First-principles data

1. MnBi₂S₄ (C2/m), V_Bi⁰ center (7-fold site), 28-atom simulation cell: MS1 (remark: not the ground state) net spin moment of the cell 17 μB, largest spin moment on one atom 4.407 μB
2. KHS (Cmcm), (100) facet, 7.0 Å thick layer: WC ionization potential 4.43 eV
3. HfSnS₂ (R3̄m), V_S⁰ center, 36-atom supercell, referenced to the pure elements: HSE (remark: doubtful: it includes the strain energy of another functional's geometry) formation energy 3.62 eV
4. Na₄MgSi₂Se₆ (C2), Cuᵢ⁰ center, 26-atom simulation cell: TPSS calculated widest gap near the Fermi level 2.109 eV, calculated gap between filled and empty levels 0.000 eV [expt.: undoped Na4MgSi2Se6 (C2): band gap 2.85 eV (UV-vis-NIR diffuse reflectance)]
5. Zr₅TiN₆ (P3̄m1), V_N⁰ center (site 2 of 3), 36-atom supercell, referenced to the pure elements: r2SCAN-L (remark: doubtful: it includes the strain energy of another functional's geometry) formation energy 3.11 eV
6. Ni₂CuIn (I4̄m2), (100) facet, 5.6 Å thick layer: DFT-LDA (remark: doubtful: it includes the strain energy of another functional's geometry) surface energy 1.96 J/m2
7. delafossite CuGaO₂ (R3̄m), substitutional vanadium impurity at the Ga site, 25% V-doped: PBEsol+U net spin moment of the cell 2 μB, largest spin moment on one atom 1.866 μB
8. NbRuCu₄ (F4̄3m): PET-OMAD-S (machine-learned potential) formation energy 0.02 eV/atom
9. Ag₃Br₄Cl (Cm): GGA-PBEsol volume 26.0 Å³/atom
10. TaMoN (P4/nmm), Zr_Ta center, 1 out of 8: r²SCAN substitution energy -1.29 eV
11. GeS₂ (Fdd2), (100) facet, 11.9 Å thick layer: WC (remark: doubtful: the cells may differ in a second way, such as a distortion that only some of them made, so their differences needn't come from the stated change) ionization potential 5.90 eV
12. Cd₅ZnS₃Se₃ (R3), V_Se⁰ center (site 1 of 3), 24-atom simulation cell: HSE calculated widest gap near the Fermi level 1.935 eV, calculated gap between filled and empty levels 1.935 eV
13. ordered Mg₀.₅Cd₀.₅Se (I4̄2d): r²SCAN volume 27.5 Å³/atom
14. Cu₄MoWSe₈ (I4̄m2): DFT-LDA volume 22.3 Å³/atom
15. KGaCr₂O₈ (C2/m), S_O center (site 1 of 3), 1 out of 24: r²SCAN lattice constant a 8.724 Å, lattice constant b 5.472 Å, lattice constant c 7.647 Å, mean distance from the doped site to its nearest neighbour 2.025 Å, change in volume per atom 2.668 %
16. InAlPSb (P3m1), (112̄0) facet, 6.4 Å thick layer: PET-MAD-S 1.6 (machine-learned potential) surface energy 0.59 J/m2